Simulation summary

At the LDA (VWN) level, ordered MnSTe0.5Se0.5 (P2/m, no. 10) ((2+2) SL) shows a calculated bandgap energy of 0.00 eV.
According to PBE, Al2In2PNSb2 (P3m1, no. 156) ((2+2) SL) has an E_f of -0.07 eV/atom.
According to vdW-DF2, a free-standing 2D crystal of cobalt bromide (CoBr2) (2L, parallel, top-layer Br over bottom-layer Co) has a calculated bandgap energy of 0.52 eV.
According to PBE+D3(BJ), ordered W0.5Mo0.5S2 (P-6m2, no. 187) has a static εr of 12.3.
At the SevenNet-l3i5 (machine-learned potential) level, CrFeTe2 (Pmma) (1 + 1 superlattice) (remark: not the ground state) shows a Voigt–Reuss–Hill shear modulus of 33.84 GPa, a VRH-averaged elastic modulus E of 82.97 GPa, a ν_VRH of 0.226, a longitudinal wave velocity of the polycrystalline aggregate of 3.594 km/s, a polycrystalline transverse sound velocity of 2.138 km/s and a Debye temperature from elastic constants of 258.1 K.
According to PET-OMat-S (machine-learned potential), Cd2Hg2Zn2Se3S3 (Pm) (1 + 1 superlattice) has a volume per atom of 26.1 Å^3/atom.
At the PET-MAD-S 1.6 (machine-learned potential) level, InGaPBi (P3m1) shows an incompressibility of 45 GPa.
At the PBE level, Co3SiGe (P-6m2, no. 187) ((1+1) SL) shows a calculated bandgap energy of 0.00 eV.
According to PBE, ordered RuGe0.5Si0.5 (P2_1, no. 4) (remark: doubtful: the gap is so narrow that the bands may be crossed or inverted) has a calculated bandgap energy of 0.13 eV. In experiments on RuGe0.5Si0.5 (alloy, P213), the band gap is 0.2 eV (electrical transport).
At the r²SCAN level, TiGeSi (F222, no. 22) shows a density of electronic states g(E) within roughly 0.4 eV on either side of the Fermi level of 0.333 states/eV per atom.
At the r²SCAN level, RuNiSi4 (P4/mmm, no. 123) ((1+1) SL) shows a density of electronic states g(E) within roughly 0.4 eV on either side of the Fermi level of 0.329 states/eV per atom.
At the PBE+SOC level, ordered Mo0.5W0.5SiC2 (P3m1, no. 156) ((2+2) SL) shows a density of electronic states g(E) within roughly 0.4 eV on either side of the Fermi level of 0.422 states/eV per atom.
At the SCAN level, CaLa (P4/mmm) (1 + 1 superlattice) shows a volume per atom of 39.8 Å^3/atom.
According to PBE, 211 MAX phase AlNb2C has an E_f of -0.60 eV/atom.
According to HSE06@PBE, a sheet of Sb2SeTe2 (two layers, turned 180°, Te over Sb) has a calculated bandgap energy of 0.63 eV.
At the PBEsol level, TaNbSi2C4 (P3m1) (2 + 2 superlattice) shows a volume per atom of 12.2 Å^3/atom.
At the PBEsol level, ReScCaSrO6 (F-43m, no. 216) ((1+1) SL) shows an E_f of -2.71 eV/atom.
At the PBE level, PtCs2C2 (P-3m1, no. 164) shows an E_f of -0.14 eV/atom.
According to PBEsol, AgAlSeS (I212121) (1 + 1 superlattice) has a density ρ of 4.584 g/cc, a mean distance to the closest neighbouring atom of 2.361 Å, an a-axis length of 5.683 Å, a b-axis lattice constant of 5.841 Å, a unit cell dimension c of 10.73 Å and an average bond length from S to its 4 closest atoms of 2.390 Å.
According to LDA, a free-standing 2D crystal of gallium(II) selenide (GaSe) (2L, parallel, top-layer Se over bottom-layer Ga) has an interlayer binding energy Eb of the two sheets of 0.145 J m⁻².
At the EAM (force field) level, AuAgCo2Fe4 (Pmmm, no. 47) ((2+2) SL) (remark: doubtful: it relaxed to a cell whose proportions differ from the given one's by over 8%) shows a volume per atom of 13.0 Å^3/atom.
At the optB88-vdW level, PtNiCo2Ge2Si2 (Pmm2, no. 25) ((1+1) SL) (remark: doubtful: it includes the strain energy of another functional's geometry) shows an E_f of -0.15 eV/atom.
According to Stillinger-Weber (force field), ordered HgSe0.5Te0.25S0.25 (P3m1, no. 156) ((1+1) SL) has a C44 of 16.50 GPa.
At the PBEsol level, TaHfZr2Ge4 (Pmmm, no. 47) ((1+1) SL) shows a density of electronic states g(E) within roughly 0.4 eV on either side of the Fermi level of 0.471 states/eV per atom.